First-principles data

Calculations on ordered Cd₀.₅Zn₀.₅S [#115] with DFT (LDA) yield a wavenumber of the lowest-lying optical phonon at the Brillouin zone centre (negative if imaginary) of 65.27 1/cm. Calculations on HfZrTi₂O₈ [#12] with DFT (PBE) yield a shortest Hf–neighbor distance in the first coordination shell of 2.067 Å and a largest Hf–ligand distance in the first coordination shell of 2.111 Å. Calculations on FePd [#166] ((101̄0) biaxial strain, ε = -3%) with WC yield a density of states N(E) averaged over approximately E_F ± 0.2 eV of 0.948 states/eV per atom, an average Fermi velocity of 3.622 10⁵ m/s, a spin polarization P close to the Fermi level of -70.65 % and a highest spin moment of any atom of 2.944 Bohr magnetons. As measured, unstrained FePd (CuAuI type, P4/mmm) has an ordered moment of 2.85 μB (for Fe). With GLLB-SC, we obtain for ordered Sn₀.₁₂₅Ge₀.₈₇₅Se [#8] a m_h* (harmonic average over directions) of 1.251 m₀. With SevenNet-0 (machine-learned potential), we obtain for ordered Si₀.₅Ge₀.₂₅Sn₀.₂₅ [#156] a volume of 24.5 Å³/atom. With DFT (LDA), we obtain for ordered Ge₀.₅Si₀.₅O₂ [#82] ((110) biaxial strain, ε = +2.4%) a calculated band gap of 4.61 eV. Calculations on Cs₂AuBiI₆ [#123] (at the lattice parameters of Cs₂AuInI₆) with DFT (r2SCAN) (remark: doubtful) yield a density of states N(E) averaged over approximately E_F ± 0.2 eV of 0.144 states/eV per atom. With DFT (PBEsol), we obtain for NbZrC₂ [#123] (at the lattice parameters of HfZrC₂) (remark: without LO-TO splitting) a highest-frequency Γ mode without LO–TO splitting of 573 1/cm. Calculations on Sc2Ge2O5 [P-3m1] with rVV10 yield an average electron effective mass of 0.67 m₀. With DFT (PBEsol), we obtain for SbAlPAs [#31] (remark: without LO-TO splitting) a highest-frequency Γ mode without LO–TO splitting of 433 1/cm. With PBE+rVV10L, we obtain for InGa₅P₆ [#8] a m_h* (harmonic average over directions) of 0.190 m₀. Calculations on ordered Sc₀.₅Ga₀.₅N [#166] with DFT (PBEsol) (remark: without LO-TO splitting) yield a highest-frequency Γ mode without LO–TO splitting of 638 1/cm. With revPBE+D3(BJ), we obtain for AuAl [#11] (remark: doubtful: it relaxed to a cell whose proportions differ from the given one's by over 8%) a density of states N(E) averaged over approximately E_F ± 0.2 eV of 0.203 states/eV per atom. Calculations on Mo₃Al₅ [#123] with EAM (force field) (remark: without LO-TO splitting) yield a highest-frequency Γ mode without LO–TO splitting of 270 1/cm. Calculations on Li2HfO3 [C2/m] (+2% biaxial strain in the (001) plane) with HSE06@PBE yield a calculated band gap of 5.97 eV. Calculations on LiZnF₃ [#62] with DFT (PBEsol) yield an average electron effective mass of 0.54 m₀. Calculations on OsFe₅Pt₂ [#65] with WC yield a density of states N(E) averaged over approximately E_F ± 0.2 eV of 1.247 states/eV per atom, a spin polarization P close to the Fermi level of -4.33 % and a highest spin moment of any atom of 2.725 Bohr magnetons. Calculations on MoTaS4 [P-6m2] with DFT (r2SCAN) yield a density of states N(E) averaged over approximately E_F ± 0.2 eV of 0.375 states/eV per atom. With SevenNet-l3i5 (machine-learned potential), we obtain for PbTiO₃ [#160] a formation energy of -2.31 eV atom⁻¹. Experiment gives PbTiO3 (tetragonal, P4mm) a formation enthalpy of -1145.2 kJ/mol (298 K). With MACE-MPA-0+D3(BJ) (machine-learned potential), we obtain for AgBiTa₂O₇ [#123] a volume of 14.8 Å³/atom. Calculations on TiZn2 [P63/mmc] (on the lattice of TiMn2) with DFT (LDA) yield a density of states N(E) averaged over approximately E_F ± 0.4 eV of 0.891 states/eV per atom, a spin polarization P close to the Fermi level of -10.98 % and a highest spin moment of any atom of 0.622 Bohr magnetons. With DFT (PBE), we obtain for InN [#187] a volume of 13.5 Å³/atom. Experimentally, InN (P63mc) has a volume of 15.39 Å³/atom (diffraction). With DFT (r2SCAN), we obtain for NbAs₂ [#139] a bulk modulus K of 145 GPa. Calculations on tetragonal InTe [I4/mcm] with DFT (PBE) yield a formation energy of -0.39 eV atom⁻¹. When it is measured, the formation enthalpy is -71.2 kJ/mol (298.15 K, direct synthesis in a calorimetric bomb). With LDA+U, we obtain for cubic perovskite RbMnF₃ (at the lattice parameters of KMnF₃) a magnetization M of 0.00 μB/atom. Calculations on ScAlAs₂ [#123] with WC yield a volume of 19.4 Å³/atom. Calculations on CrMnIr₂B₂ [#38] with DFT (PBE) yield a magnetization M of 0.33 μB/atom. With PBE+U, we obtain for PdZnCr₄O₈ [#216] a formation energy of -1.98 eV atom⁻¹. With vdW-DF2, we obtain for Al₄HfZrC₅ [#160] ((0001) biaxial strain, ε = +1.2%) a density of states N(E) averaged over approximately E_F ± 0.4 eV of 0.151 states/eV per atom. Calculations on NaCuHg [#187] with DFT (PBE) (remark: without LO-TO splitting) yield a highest-frequency Γ mode without LO–TO splitting of 150 1/cm. Calculations on V2Ag4GaSi [R-3m] (on the lattice of Mn2Ag4GaSi) with DFT (PBEsol) yield a density of states N(E) averaged over approximately E_F ± 0.2 eV of 0.953 states/eV per atom, a spin polarization P close to the Fermi level of 65.89 % and a highest spin moment of any atom of 2.186 Bohr magnetons. Calculations on CoMg₅O₆ [#156] with CHGNet 0.3.0 (machine-learned potential) yield a bulk modulus K of 100 GPa.